* TiWTa₄C₆ (P3m1, No. 156), Nb replacing Ta (site 2 of 4), on 1 of 16 sublattice sites: DFT (PBEsol) substitution energy 0.1 eV
* ordered Ba₀.₅Ca₀.₅Te₂(100) (P4/nbm, No. 125), film 13.8 angstroms in thickness: DFT-LDA ionization potential 4.5 eV
* CaLa2Pt2 (P4/mbm), (101) surface, 14.4 Å film: TASK (remark: doubtful: the run may have ended in a false, metastable or unconverged electronic or spin state) work function 2.2 eV
* Fe₂RuZr₃ (P4/mmm, No. 123): PET-OMat-S (machine-learned potential) bulk modulus 159 GPa
* FrRuF6 (R-3m), (11-20) surface, 12.2 Å film: HISS ionization potential 10.6 eV
* Zn₄Cu₄Ca(101) (I4/m, No. 87), film 3.8 angstroms in thickness: r2SCAN+D3(BJ) work function 4.0 eV
* Ag₃Pt₂La (P6/mmm, No. 191), Y replacing La, on 1 of 6 sublattice sites: r2SCAN meta-GGA substitution energy 0.4 eV
* Au₂Sc₂Mg(100) (P4/mbm, No. 127), film 7.6 angstroms in thickness: BLYP (remark: doubtful: it includes the strain energy of another functional's geometry) surface energy 1.3 J/m2
* Pt₃Fe₈Mn (Cmmm, No. 65), neutral antisite Fe on the Pt sublattice (next to 10 Fe and 2 Mn), 24-atom supercell: DFT (PBEsol) (remark: not the ground state) density of states within about 0.4 eV of the Fermi level 1.320 states/eV per atom, spin polarisation near the Fermi level -19.73 %, net spin moment of the cell 51.35 μB, largest spin moment on one atom 2.912 μB
* niobium pentaiodide (NbI₅) (P2₁/c, No. 14): r2SCAN+D3(BJ) lattice constant a 10.76 Å, lattice constant b 6.508 Å, lattice constant c 14.10 Å, β of the conventional cell 109.8 ° [lab value: a = 10.58, b = 6.58, c = 13.88 Å (on the paper's own axes)]
* In₂Au₃Sb (C2/m, No. 12), neutral antisite Sb on the Au sublattice (site 2 of 2), 36 atoms per supercell, pure elements as reference: HSE06 hybrid DFT (remark: doubtful: it includes the strain energy of another functional's geometry) formation energy 1.0 eV
* ZrAgCsF₆ (P312, No. 149), neutral O interstitial defect, 27-atom supercell: HSE06 hybrid DFT computed widest gap near the Fermi level 2.572 eV, computed gap between filled and empty levels 2.292 eV, net spin moment of the cell 2 μB, largest spin moment on one atom 1.096 μB
* PtSSe (R-3m, No. 166), sheet, 1L: rVV10 formation energy -0.3 eV/atom
* Al₄Co₂Ru₃Ta(010) (Amm2, No. 38), film 6.3 angstroms in thickness: DFT (PBEsol) surface energy 2.5 J/m2
* face-centered cubic palladium(111), film 4.5 angstroms in thickness: r2SCAN meta-GGA density of states within about 0.2 eV of the Fermi level 2.250 states/eV per atom
* chalcopyrite silver gallium selenide: HSE06 hybrid DFT electron effective mass 0.12 m_e
* Sc₅CSe₄ (I4/m, No. 87), Br replacing Se, on 1 of 12 sublattice sites: DFT-LDA density of states within about 0.4 eV of the Fermi level 0.505 states/eV per atom
* CuNiSc(100) (Cmcm, No. 63), film 3.9 angstroms in thickness: PET-OMat-S (machine-learned potential) surface energy 1.6 J/m2
* InAu(001) (Cmcm, No. 63), film 12.8 angstroms in thickness: HSE06 hybrid DFT work function 4.3 eV
* ZnHg₂Te₃ (P3m1, No. 156), In replacing Hg (site 1 of 2), on 1 of 8 sublattice sites: r2SCAN meta-GGA substitution energy 0.0 eV
* Ru₂WSi(110) (P4/mmm, No. 123), film 6.0 angstroms in thickness: HSE06 hybrid DFT work function 4.8 eV
* AlAgZr (P31m, No. 157), neutral antisite Zr on the Al sublattice, 27 atoms per supercell, pure elements as reference: MACE-MPA-0 (machine-learned potential) formation energy 1.5 eV
* Sn₆V₆Hf(10-11) (P6/mmm, No. 191), film 4.1 angstroms in thickness: HSE06 hybrid DFT density of states within about 0.2 eV of the Fermi level 0.572 states/eV per atom
* HfZrTaSe6 (R3), sheet, 2 layers: HSE06+D3(BJ) computed band gap 0.0 eV